First-principles data

| Compound | Space group | observed | Theory | Result |
|---|---|---|---|---|
| Mn(OH)3·H2O | P21 | - | r2SCAN+U+rVV10 | density 2.83 g/cm³; energy above competing phases 37 meV/atom |
| strontium hydroxide bromide | C2/m | - | DFT-HSE06 | calculated least direct gap 5.75 eV |
| LaCu2AuSi | I4mm | - | DFT-r2SCAN | volume 18.4 Å³ per atom |
| Fr2PdBr2Cl2 | Pmm2 | - | r2SCAN+rVV10 | volume 40.3 Å³ per atom |
| Rb2BaMo2O8 | R-3m | - | r2SCAN+rVV10 | volume 17.7 Å³ per atom |
| Mg2Hf3Zr2O12 | P-1 | - | DFT-PBE | volume 11.9 Å³ per atom |
| lanthanum mononitride | Cmcm | LaN (Fm-3m): volume 18.62 Å³/atom (diffraction) | DFT-PBE | volume 20.7 Å³ per atom |
| Mn2VBr6 | Pnnm | - | r2SCAN+U+rVV10 | net magnetic moment 0.00 μB per atom |
| IrSbP | P2_1/c | - | DFT-HSE06 | calculated least direct gap 1.48 eV |
| Ca2CuAs2 | P6_3/mmc | - | DFT-r2SCAN | density 4.29 g/cm³; energy above competing phases 90 meV/atom; cohesive energy 3.76 eV/atom; states at Fermi level 0.54 per eV per atom |
| Mn2In4O9 | Cm | - | r2SCAN+U | formation energy -1.91 eV per atom |
| SrYSi4 | I-4m2 | - | DFT-r2SCAN | density 3.80 g/cm³; energy above competing phases 47 meV/atom; cohesive energy 4.58 eV/atom; states at Fermi level 0.32 per eV per atom |
| AlCrO2(OH)2 | Pc | - | DFT-PBE | formation energy -1.94 eV per atom |
| CsAgPdF4 | I-4m2 | - | r2SCAN+rVV10 | density 4.71 g/cm³; cohesive energy 3.43 eV/atom |
| Mg4Mn2GeO8 | I4/mmm | - | DFT-r2SCAN | calculated band gap 1.56 eV |
| Cs2ReO2F4 | C2/m | - | DFT-r2SCAN | calculated least direct gap 2.41 eV |
| Ca2CrOsO6 | P21/c | - | r2SCAN+rVV10 | largest atomic moment 2.21 μB; magnetisation 0.00 T; lead of parallel spins over the best other order -185 meV per magnetic atom |
| bismuth(III) phosphate | I4_1/amd | BiPO4 (P21/m): volume 13.44 Å³/atom (diffraction) | DFT-r2SCAN | volume 13.1 Å³ per atom |
| lithium indium sulfide | Cm | LiInS2 (Pna21): band gap 3.57 eV (298 K) | an optimally tuned hybrid with spin-orbit coupling | calculated band gap 3.51 eV |
| Li3MgMn2N3 | Imm2 | - | r2SCAN+rVV10 | net magnetic moment 0.00 μB per atom |
| Li2EuSiS4 | I-42m | - | DFT-r2SCAN | density 3.34 g/cm³; energy above competing phases -24 meV/atom; cohesive energy 4.28 eV/atom |
| Zr2Se5S | P-1 | - | r2SCAN+rVV10 | formation energy -1.28 eV per atom |
| Mn4Fe11Ga5 | P4/m | - | DFT-r2SCAN | volume 12.5 Å³ per atom |
| NaYCu2O4 | P4/mmm | - | r2SCAN+rVV10 | lead of parallel spins over the best other order -41 meV per magnetic atom |